First-principles data

SrSc₃HfInCON in Cmcm, no. 63 by r2SCAN meta-GGA (remark: the magnetic order is undecided) → largest atomic magnetic moment 0.07 Bohr magnetons, magnetization 0.04 T, modulus of the electron spin polarization P(E_F) 27 %, energy of the lowest non-ferromagnetic order relative to the ferromagnetic state 2 meV per magnetic atom
Zr₂Co₃Al in P6₃/mmc, no. 194, (202̄3) face by r2SCAN meta-GGA → γ_surf 2.15 J/m^2
HfZn2Al in P4/mmm, (211) surface by r2SCAN meta-GGA → E_vac − E_F 3.97 eV
ScNiAs in P-62m by r2SCAN meta-GGA → crystallographic density D_x 6.52 g/cm3, signed distance to the hull of all other phases (positive above) 39 meV/atom, cohesive energy 4.89 eV/atom, N(E_F) 0.27 per eV per atom
LiMg₂InO₄ in I4/mmm, no. 139 by QSGW → theoretical VBM–CBM gap 6.43 eV
ordered Ga₁.₅Al₀.₅O₃ in Pna2₁, no. 33 by HSE06 hybrid DFT → theoretical VBM–CBM gap 4.78 eV [measured: Ga1.5Al0.5O3 (alloy, monoclinic beta, C2/m): band gap = 5.15 eV (film, XPS energy loss onset)]
monoclinic indium(II) selenide, Hᵢ defect by the study of a defect (r²SCAN+rVV10, against HSE06's band edges) → defect formation energy (DFE) with E_F at the center of the band gap, under defect-favoring growth conditions 1.80 eV
InTi3N2 in P63/mmc, (10-11) surface by r2SCAN meta-GGA → γ_surf 1.66 J/m^2
Mg₁₁Ga₁₈S₃₆ in P1, no. 1 by HSE06 hybrid DFT → theoretical VBM–CBM gap 3.63 eV
ordered ScSe₀.₂S₀.₈ in R3̄m, no. 166 by r²SCAN+rVV10 → formation energy from the elements -2.09 eV/atom
K₃Na₂Au₃Hf₄O₁₂ in C2/m, no. 12 by r2SCAN meta-GGA → crystallographic density D_x 7.89 g/cm3, signed distance to the hull of all other phases (positive above) 63 meV/atom, cohesive energy 5.56 eV/atom
BaMgTe₂ in Pnma, no. 62 by HSE06 hybrid DFT → theoretical minimum direct energy gap 2.40 eV, theoretical E_g (with SOC) 2.19 eV
Bi₂InTe₃ in P3̄m1, no. 164 by r²SCAN+rVV10 → mean atomic volume 32.7 Å³ per atom
Li₄WO₅ in I4, no. 79 by r2SCAN meta-GGA → crystallographic density D_x 5.48 g/cm3, signed distance to the hull of all other phases (positive above) 31 meV/atom, cohesive energy 5.20 eV/atom
BaB₂Se₆ in Cmce, no. 64 by r²SCAN+rVV10, without spin-orbit coupling, averaged at 300 K, over all directions → mean hole effective mass m_h* 0.71 m_e
ScTi₅N₃ in C2/m, no. 12 by GGA-PBEsol → formation energy from the elements -1.41 eV/atom
Ga₇Al₈SbAs₁₆ in R3m, no. 160, (101̄1) face by r2SCAN meta-GGA → γ_surf 0.75 J/m^2
Zr₃WOs₃ in R3̄, no. 148 by r2SCAN meta-GGA → formation energy from the elements -0.42 eV/atom
InGeAsO₆ in P4₂nm, no. 102, (100) face by r²SCAN+rVV10 (remark: a learned potential puts a cut that couldn't be used 0.10 J/m² lower) → depth of the conduction band minimum below the vacuum level in semilocal DFT 6.77 eV, IE (semilocal DFT) 7.99 eV
Mn2FeGa2Al in Cmmm by r2SCAN meta-GGA → crystallographic density D_x 6.76 g/cm3, signed distance to the hull of all other phases (positive above) 2 meV/atom, cohesive energy 3.64 eV/atom, N(E_F) 0.47 per eV per atom
delafossite CuRhO₂ in R3̄m, no. 166 by HSE06 hybrid DFT → theoretical VBM–CBM gap 2.25 eV [measured: band gap = 1.9 eV (3-layer polytype, powder, absorption edge in diffuse reflectance)]
MgAl₂SiP₄ in Pmn2₁, no. 31, (010) face, against: water by band alignment (HSE06, as a correction to r²SCAN+rVV10) (remark: about 0.3 eV more on a face of like energy) → HSE06 driving force for photocatalytic H₂ evolution at pH 7 0.47 eV
Mo2ZnN in P63/mmc, (0001) surface by GGA-PBEsol → γ_surf 1.95 J/m^2
La₆Rh₅ in Pnnm, no. 58, (101) face by r2SCAN meta-GGA → E_vac − E_F 2.42 eV